DFT results

According to DFT (PBEsol), tetragonal Ga4SbPBi2 (No. 82) has a theoretical band gap E_g of 0.0 eV.
At the r2SCAN+D3(BJ) level, rhombohedral CaZn2SO6 (No. 148) shows a theoretical band gap E_g of 3.5 eV.
At the evGW@r2SCAN level, monoclinic CsLi2Cl2I (No. 11) shows a theoretical band gap E_g of 8.1 eV.
At the DFT-LDA level, tetragonal BeSiSb2 (No. 122) shows a theoretical band gap E_g of 0.3 eV.
At the DFT-LDA level, cubic NiPd3In8 (No. 221) shows a theoretical band gap E_g of 0.0 eV.
According to r2SCAN meta-GGA, rhombohedral ordered Hg0.4Zn0.6S (No. 160) has a theoretical band gap E_g of 0.7 eV.
At the DFT-LDA level, monoclinic Hf3S4Te2 (No. 12) ((100) plane strained biaxially by -2%) shows a theoretical band gap E_g of 0.0 eV.
According to HSE06 hybrid DFT, cubic Y3GaN (No. 221) has a theoretical band gap E_g of 0.0 eV.
At the HISS level, tetragonal WFe4 (No. 139) (remark: doubtful: it relaxed to a cell whose proportions differ from the given one's by over 8%) shows a theoretical band gap E_g of 0.0 eV.
At the mBEEF level, cubic ordered MgTe0.25Se0.75 (No. 221) shows a theoretical band gap E_g of 1.9 eV.
Measurements on unstrained BaZrO3 (cubic perovskite, Pm-3m) find a band gap of 4.74 eV (UV-visible transmittance). According to HSE06 hybrid DFT, tetragonal BaZrO3 (No. 140) ((001) plane strained biaxially by +1.5%) has a theoretical band gap E_g of 4.7 eV.
At the DFT (PBEsol) level, orthorhombic PdPt5Ag2 (No. 71) shows a theoretical band gap E_g of 0.0 eV.
According to r2SCAN+rVV10, rhombohedral HgMg4SSe4 (No. 160) has a theoretical band gap E_g of 1.3 eV.
According to DFT-LDA, monoclinic GaBr (No. 12) has a theoretical band gap E_g of 0.3 eV.
At the r2SCAN+D3(BJ) level, BaTl2S4 (Cccm) shows a theoretical band gap E_g of 1.8 eV.
At the DFT (PBEsol) level, orthorhombic TiZr2N (No. 71) shows a theoretical band gap E_g of 0.0 eV.